Q: What does PBEsol give for Ni₂AuAlSb₂ (R3m, no. 160) (-1.2% (0001) biaxial strain)?
A: The atomic volume is 17.4 A^3/atom.

Q: What does PBE give for Ba₃Ti₂SnO₉ (P4/mmm, no. 123) (at 12 GPa)?
A: The volumetric change is -6.479 %.

Task: estimate the LDA result for Au2In6Sn (P-3m1) (P-3m1 order with 33% unlike pairs) (remark: doubtful).
Answer: electronic density of states near the Fermi level (within about 0.4 eV) 0.346 states/eV per atom

Q: What does LAK give for ZrTi2N3 (C2/c)?
A: The theoretical bandgap energy is 0.00 eV.

Q: What does PBE give for CuGaPCl (R3m, no. 160) (uniaxial strain ∥ [0001]: +3%)?
A: The E_strained − E_unstrained is 4.626 meV atom⁻¹ and the longitudinal stress in uniaxial tension (+) or compression (−) is 2.467 GPa.

Q: What does PBE give for PtIrAlAs (Pmn2₁, no. 31) (fixed PtNiAlAs cell)?
A: The electronic density of states near the Fermi level (within about 0.2 eV) is 0.264 states/eV per atom.

Q: What does PBE give for AuZn₂Ga₂ (Ccc2, no. 37) (-1% (010) biaxial strain)?
A: The cell length a is 5.101 Å, the lattice constant b is 12.22 Å, the cell length c is 5.766 Å, the ρ_calc is 8.635 g/cm^3, the average nearest-neighbor distance ⟨dNN⟩ is 2.649 Å and the smallest first-neighbour distance of zinc is 2.629 Å.

Q: What does r²SCAN give for NbTa₅IrPt (Pmm2, no. 25) (biaxially strained by +2% in the (100) plane, cell otherwise fixed)?
A: The average nearest-neighbor distance ⟨dNN⟩ is 2.674 Å, the smallest first-neighbour distance of tantalum is 2.577 Å and the maximum first-shell bond length around tantalum is 3.216 Å.

Q: What does r²SCAN give for HfVN₂ (P4/mmm, no. 123) (-3.6% [100] uniaxial strain, lateral dimensions fixed) (remark: not the ground state)?
A: The electronic density of states near the Fermi level (within about 0.2 eV) is 0.336 states/eV per atom, the average Fermi velocity is 5.141 10⁵ m/s, the DOS spin polarization near EF is 36.77 % and the max. atomic spin moment ms is 1.766 μB.

Task: estimate the EAM (force field) result for hcp Ru (P63/mmc) (-3.6% biaxial strain in the (11-20) plane).
Answer: E_strained − E_unstrained 84.21 meV atom⁻¹ and average in-plane normal stress (+ tensile, − compressive) -23.84 GPa

Task: estimate the LDA result for MgPbSSe (R3m, no. 160).
Answer: atomic volume 22.7 A^3/atom

Task: estimate the GFN1-xTB (tight binding) result for SnSi₅C₆ (P3m1, no. 156).
Answer: CBM effective mass 0.74 m_e

In experiments on SiC (51-layer polytype, R3m), the volume is 10.34 Å³/atom (diffraction).
Task: estimate the PET-OMat-S (machine-learned potential) result for 4H-SiC (P63mc) (started as P63mc (form 2)).
Answer: atomic volume 10.5 A^3/atom

Q: What does MACE-MPA-0 (machine-learned potential) give for CoCu₃ (P-6m2, no. 187)?
A: The lowest Γ-point phonon frequency excluding acoustic modes (imaginary reported as negative) is 75.43 cm-1.

Task: estimate the Tersoff (force field) result for SiO₂ (P6₂22, no. 180) (+1.5% (10-10) biaxial strain).
Answer: E_strained − E_unstrained 3.021 meV atom⁻¹ and average in-plane normal stress (+ tensile, − compressive) 2.264 GPa

Task: estimate the PBEsol result for orthorhombic MgGeN₂ (Pna2₁, no. 33) (-1.5% (001) biaxial strain) (remark: doubtful).
Answer: E_strained − E_unstrained 5.934 meV atom⁻¹